First-principles data

SiO2 [Fd-3m] | rigid-ion Morse (force field) | Voigt–Reuss–Hill shear modulus: 53.03 GPa | E_VRH: 140.2 GPa | C11: 169.2 GPa | C12: 111.6 GPa | C44: 79.69 GPa [expt.: SiO2 (amorphous, fused quartz): Young's modulus = 72.4 GPa; SiO2 (amorphous, glass): shear modulus = 31 GPa]
cubic PbSe [Fm-3m, No. 225], at 4 GPa | WC | Voigt–Reuss–Hill shear modulus: 35.32 GPa | E_VRH: 91.45 GPa | C11: 187.5 GPa | C12: 17.43 GPa | C44: 17.76 GPa | VRH Poisson's ratio: 0.294 [expt.: PbSe (Fm-3m) at ambient pressure: shear modulus = 26.2 GPa (isotropic average of measured elastic constants), Young's modulus = 65.2 GPa (300 K, ultrasonic pulse-echo), Poisson's ratio = 0.29 (300 K, ultrasonic pulse-echo); PbSe (cubic, Fm-3m) at ambient pressure: C11 = 124 GPa, C12 = 19 GPa; PbSe (rock salt, Fm-3m) at ambient pressure: C44 = 15.9 GPa (298 K)]
WZ InP | PET-MAD-S 1.6 (machine-learned potential) | Voigt–Reuss–Hill shear modulus: 29.77 GPa | E_VRH: 77.51 GPa | C11: 108.0 GPa | C12: 49.77 GPa | C13: 35.68 GPa | C33: 128.8 GPa [expt.: InP (F-43m): shear modulus = 33 GPa, Young's modulus = 89 GPa]
tetragonal BaO6PbSn2 [P4/mmm, No. 123] | MACE-MPA-0 (machine-learned potential) | Voigt–Reuss–Hill shear modulus: 79.00 GPa | E_VRH: 198.8 GPa | C11: 241.8 GPa | C12: 85.84 GPa | C13: 82.47 GPa | C33: 248.3 GPa
trigonal Al2LaO6Y [P-3m1, No. 164] | MACE-MPA-0+D3(BJ) (machine-learned potential) | Voigt–Reuss–Hill shear modulus: 50.64 GPa | E_VRH: 136.9 GPa | C11: 169.7 GPa | C12: 129.4 GPa | C13: 138.2 GPa | C33: 279.8 GPa
trigonal MoN2Ru [P-3m1, No. 164] | PET-OMat-S (machine-learned potential) | Voigt–Reuss–Hill shear modulus: 114.8 GPa | E_VRH: 306.2 GPa | C11: 379.6 GPa | C12: 253.0 GPa | C13: 240.0 GPa | C33: 585.8 GPa
Ba2TiTaO6 [P4/mmm] | MACE-MPA-0 (machine-learned potential) | Voigt–Reuss–Hill shear modulus: 86.65 GPa | E_VRH: 216.8 GPa | C11: 292.2 GPa | C12: 99.24 GPa | C13: 87.53 GPa | C33: 199.8 GPa
trigonal Al2CdO6Si [P-3m1, No. 164] | MACE-MPA-0+D3(BJ) (machine-learned potential) | Voigt–Reuss–Hill shear modulus: 51.96 GPa | E_VRH: 135.5 GPa | C11: 262.8 GPa | C12: 141.1 GPa | C13: 59.12 GPa | C33: 118.1 GPa
monoclinic LaO6Pb2Ta [C2/m, No. 12] | MACE-MPA-0 (machine-learned potential) | Voigt–Reuss–Hill shear modulus: 36.48 GPa | E_VRH: 98.07 GPa | VRH Poisson's ratio: 0.344 | speed of sound (longitudinal, polycrystalline): 4.198 km/s | polycrystalline shear wave velocity: 2.047 km/s | Debye characteristic temperature from elastic data: 272.6 K
collapsed tetragonal As2Fe2La | MACE-MPA-0 (machine-learned potential) | Voigt–Reuss–Hill shear modulus: 43.17 GPa | E_VRH: 115.9 GPa | C11: 204.2 GPa | C12: 80.80 GPa | C13: 106.4 GPa | C33: 127.8 GPa
trigonal CdHg5Te6 [P31m, No. 157] | PBEsol | Voigt–Reuss–Hill shear modulus: 13.49 GPa | E_VRH: 36.50 GPa | C11: 60.21 GPa | C12: 35.31 GPa | C13: 27.31 GPa | C33: 72.36 GPa
tetragonal ordered TlCl0.5Br0.5 [P4/mmm, No. 123] | WC | Voigt–Reuss–Hill shear modulus: 12.70 GPa | E_VRH: 33.59 GPa | C11: 50.31 GPa | C12: 22.02 GPa | C13: 22.07 GPa
trigonal Co2Rh [P-3m1, No. 164] | PET-OMat-S (machine-learned potential) | Voigt–Reuss–Hill shear modulus: 105.1 GPa | E_VRH: 266.0 GPa | C11: 361.2 GPa | C12: 114.9 GPa | C13: 93.35 GPa | C33: 375.4 GPa
GeTe [P63/mmc] | LAK | Voigt–Reuss–Hill shear modulus: 29.00 GPa | E_VRH: 70.69 GPa | VRH Poisson's ratio: 0.219 | speed of sound (longitudinal, polycrystalline): 3.754 km/s | polycrystalline shear wave velocity: 2.252 km/s | Debye characteristic temperature from elastic data: 241.2 K [expt.: GeTe (R3m): shear modulus = 23.4 GPa (ultrasonic pulse-echo time of flight), Poisson's ratio = 0.27 (resonant ultrasound spectroscopy at room temperature), longitudinal speed of sound = 3.3 km/s (polycrystal, resonant ultrasound spectroscopy), transverse speed of sound = 1.74 km/s (polycrystal, 300 K, resonant ultrasound), Debye temperature = 166 K (calorimetric, low-temperature limit); GeTe (rhombohedral, R3m): Young's modulus = 58.5 GPa (ceramic, 300 K, derived from ultrasonic sound velocities)]
TiWCo3Ni3 [Pmm2] | PET-OMat-S (machine-learned potential) | Voigt–Reuss–Hill shear modulus: 112.5 GPa | E_VRH: 288.0 GPa | VRH Poisson's ratio: 0.280 | speed of sound (longitudinal, polycrystalline): 5.945 km/s | polycrystalline shear wave velocity: 3.288 km/s | Debye characteristic temperature from elastic data: 481.0 K
monoclinic Hf5O2P5 [C2/m, No. 12] | SevenNet-0 (machine-learned potential) (remark: doubtful: it relaxed to a cell whose proportions differ from the given one's by over 8%) | Voigt–Reuss–Hill shear modulus: 51.45 GPa | E_VRH: 138.2 GPa | VRH Poisson's ratio: 0.344 | speed of sound (longitudinal, polycrystalline): 4.815 km/s | polycrystalline shear wave velocity: 2.351 km/s | Debye characteristic temperature from elastic data: 311.7 K
YInN2 [Cm] | PET-OMat-S (machine-learned potential) | Voigt–Reuss–Hill shear modulus: 82.89 GPa | E_VRH: 210.0 GPa | VRH Poisson's ratio: 0.267 | speed of sound (longitudinal, polycrystalline): 6.133 km/s | polycrystalline shear wave velocity: 3.460 km/s | Debye characteristic temperature from elastic data: 476.6 K
monoclinic CdMg6Se8Zn [C2/m, No. 12] | MACE-MPA-0 (machine-learned potential) | Voigt–Reuss–Hill shear modulus: 36.21 GPa | E_VRH: 91.03 GPa | VRH Poisson's ratio: 0.257 | speed of sound (longitudinal, polycrystalline): 4.848 km/s | polycrystalline shear wave velocity: 2.773 km/s | Debye characteristic temperature from elastic data: 332.2 K
tetragonal Ge2HfO8Sn [I-4, No. 82] | MACE-MPA-0+D3(BJ) (machine-learned potential) | Voigt–Reuss–Hill shear modulus: 78.11 GPa | E_VRH: 208.3 GPa | C11: 403.7 GPa | C12: 165.8 GPa | C13: 128.3 GPa | C33: 269.6 GPa
trigonal C3Ge2Sn5 [P3m1, No. 156] | PET-MAD-S 1.6 (machine-learned potential) | Voigt–Reuss–Hill shear modulus: 16.73 GPa | E_VRH: 44.22 GPa | C11: 111.7 GPa | C12: 55.17 GPa | C13: 14.92 GPa | C33: 41.62 GPa
trigonal ordered Cs0.5Rb0.5Cl [P-3m1, No. 164] | PBE | Voigt–Reuss–Hill shear modulus: 6.51 GPa | E_VRH: 16.69 GPa | C11: 19.20 GPa | C12: 9.38 GPa | C13: 7.58 GPa
In6AlP5As2 [I4mm] | PET-OMAD-S (machine-learned potential) | Voigt–Reuss–Hill shear modulus: 28.14 GPa | E_VRH: 73.81 GPa | C11: 124.3 GPa | C12: 70.38 GPa | C13: 39.94 GPa | C33: 73.68 GPa
orthorhombic C3TaTiW [Imm2, No. 44] | MACE-MPA-0 (machine-learned potential) | Voigt–Reuss–Hill shear modulus: 193.8 GPa | E_VRH: 488.1 GPa | VRH Poisson's ratio: 0.260 | speed of sound (longitudinal, polycrystalline): 7.125 km/s | polycrystalline shear wave velocity: 4.060 km/s | Debye characteristic temperature from elastic data: 612.3 K
tetragonal AuNi2Pd [I-4m2, No. 119] | PET-OMat-S (machine-learned potential) | Voigt–Reuss–Hill shear modulus: 32.40 GPa | E_VRH: 91.41 GPa | C11: 183.7 GPa | C12: 177.0 GPa | C13: 146.2 GPa | C33: 230.0 GPa